DFT results

As measured, unstrained Al2S3 (P61) has a band gap of 4.1 eV. With DFT (LDA), we obtain for Al₂S₃ (dialuminum trisulfide) (R3̄, no. 148) (in the Cr₂S₃ lattice) a computed minimum direct energy gap of 2.052 eV.
Calculations on GaInN₃Sc (Cm, no. 8) (+1.6% biaxial strain parallel to (100)) with DFT-PBEsol yield a unit-cell parameter a of 12.09 angstrom, a unit-cell edge length b of 3.447 angstrom, a c-axis length of 8.201 angstrom, a D_calc of 5.444 g cm⁻³, an average nearest-neighbor distance of 2.036 angstrom and a shortest center-to-vertex distance in the Ga coordination polyhedron of 1.949 angstrom.
With PBE+U, we obtain for BaNiP₂O₇ (barium nickel diphosphate) (P1̄, no. 2) a mean atomic volume of 13.5 Å^3/atom.
Calculations on AlCu₂Ni (F4̄3m, no. 216) with DFT (r2SCAN) yield an average DOS within approximately ±0.2 eV of the Fermi level of 0.386 states/eV per atom and a mean carrier speed at the Fermi energy of 8.376 10⁵ m/s.
With HSE06@PBE, we obtain for CaH2GeO4 (I-42d) (at 3 GPa) a computed minimum direct energy gap of 6.380 eV.
Calculations on IrO2 (Pa-3) (+1% biaxial strain in the (111) plane) with DFT-PBEsol yield an elastic strain energy of 3.622 meV/atom and an average in-plane normal stress (+ tensile, − compressive) of 5.838 GPa.
With DFT-PBE, we obtain for BeSeTeZn (P3m1, no. 156) (remark: without LO-TO splitting) a highest Γ-point phonon frequency of 492 1/cm.
Calculations on Ge₆PbSi₅ (P3m1, no. 156) (+1.5% [0001] uniaxial strain) with DFT (r2SCAN) yield a unit-cell parameter a of 3.964 angstrom, a c-axis length of 20.25 angstrom, a D_calc of 4.721 g cm⁻³, an average nearest-neighbor distance of 2.439 angstrom, a shortest center-to-vertex distance in the Si coordination polyhedron of 2.401 angstrom and a longest Si–X distance (X = first-shell neighbor) of 2.443 angstrom.
Calculations on GaInP₂ (Cm, no. 8) (+0.75% [100] uniaxial strain) with PET-OMat-S (machine-learned potential) yield a mean atomic volume of 23.7 Å^3/atom.
Calculations on Zr3Ti4N7 (R3m) (+3% uniaxial strain along [0001]) with MACE-MPA-0 (machine-learned potential) yield an elastic strain energy of 9.212 meV/atom and a uniaxial stress (+ tensile, − compressive) of 9.156 GPa.
Calculations on AsClHg₂ (R3m, no. 160) with r²SCAN+rVV10 yield a computed bandgap energy of 0.00 eV.
With DFT (LDA), we obtain for a sheet of TaSe2 an E_vac − EF of 4.91 eV.
In experiments on GeTe (R3m), the bulk modulus is 38.7 GPa (rhombohedral, ceramic, 300 K, derived from ultrasonic sound velocities). Calculations on rhombohedral germanium(II) telluride with DFT-PBEsol yield a bulk elastic modulus of 45 GPa.
Calculations on Ca₂N₂Zn (I4/mmm, no. 139) ((001) plane strained biaxially by +2.4%, remaining dimensions unchanged) with DFT-PBEsol (remark: without LO-TO splitting) yield a highest Γ-point phonon frequency of 675 1/cm.
With DFT (LDA), we obtain for SnGeS2 (Cm) a unit-cell parameter a of 6.762 angstrom, a unit-cell edge length b of 3.874 angstrom, a c-axis length of 6.758 angstrom, a D_calc of 5.074 g cm⁻³, an average nearest-neighbor distance of 2.631 angstrom and a lattice parameter β (conventional cell) of 109.2 °.
With DFT-PBEsol, we obtain for NaCa (P4/mmm) an average DOS within approximately ±0.2 eV of the Fermi level of 0.751 states/eV per atom.
With DFT (LDA), we obtain for TaReSn2S8 (Pmm2) an average DOS within approximately ±0.4 eV of the Fermi level of 0.339 states/eV per atom.
As measured, unstrained HgV2P4O14 (P-1) has a volume of 12.29 Å³/atom (diffraction). With DFT (r2SCAN), we obtain for HgV2P4O14 (P-1) (-2% biaxial strain in the (010) plane) a mean atomic volume of 11.9 Å^3/atom.
With DFT-PBE, we obtain for Pb₄S₂SeTe (Cmmm, no. 65) a heat of formation of -0.48 eV/atom.
Calculations on W3Ag2 (Fmmm) (+1.2% biaxial strain in the (100) plane) with EAM (force field) yield an elastic strain energy of 4.047 meV/atom and an average in-plane normal stress (+ tensile, − compressive) of 3.168 GPa.
With DFT-PBEsol, we obtain for LiO₂V (R3̄m, no. 166) (-1% [0001] uniaxial strain) (remark: without LO-TO splitting) a highest Γ-point phonon frequency of 615 1/cm.
With SevenNet-l3i5 (machine-learned potential), we obtain for Ag2InGaTe4 (Ama2) a mean atomic volume of 33.8 Å^3/atom.
With PET-MAD-S 1.6 (machine-learned potential), we obtain for BrCu₂N₂Nb (P6̄m2, no. 187) (+3% biaxial strain parallel to (101̄0)) an elastic strain energy of 16.59 meV/atom and an average in-plane normal stress (+ tensile, − compressive) of 6.931 GPa.
With PET-MAD-S 1.6 (machine-learned potential), we obtain for In3Al3N5P (P3m1) a heat of formation of -0.61 eV/atom.
With HSE06@PBE, we obtain for AuCa₂N (Fm3̄m, no. 225) a computed bandgap energy of 0.94 eV.
With DFT-PBEsol, we obtain for Pb₂ZrTiO₆ (lead zirconate titanate 50/50) (I4mm, no. 107) a mean atomic volume of 13.3 Å^3/atom.
Calculations on AsCuF₃Li₄ (P6/mmm, no. 191) (+2.25% [0001] uniaxial strain) with DFT (LDA) yield an average DOS within approximately ±0.2 eV of the Fermi level of 0.454 states/eV per atom.
Calculations on Hf₂Si₄TaZr (Pmmm, no. 47) (12 GPa) with PET-MAD-S 1.6 (machine-learned potential) yield a mean atomic volume of 15.7 Å^3/atom.
With DFT (r2SCAN), we obtain for CoRh4Al5 (P4/m) a mean atomic volume of 13.0 Å^3/atom.
With GW (G0W0@PBE), we obtain for LiZnP (lithium zinc phosphide) (F4̄3m, no. 216) (+2% biaxial strain parallel to (001)) a computed minimum direct energy gap of 1.946 eV.
Calculations on AsIn₂P (P3m1, no. 156) with PET-OMAD-S (machine-learned potential) (remark: without LO-TO splitting) yield a highest Γ-point phonon frequency of 297 1/cm.
Calculations on AgBiO₂ (P4mm, no. 99) (6 GPa) with hybrid DFT (HSE06) yield a computed bandgap energy of 0.68 eV.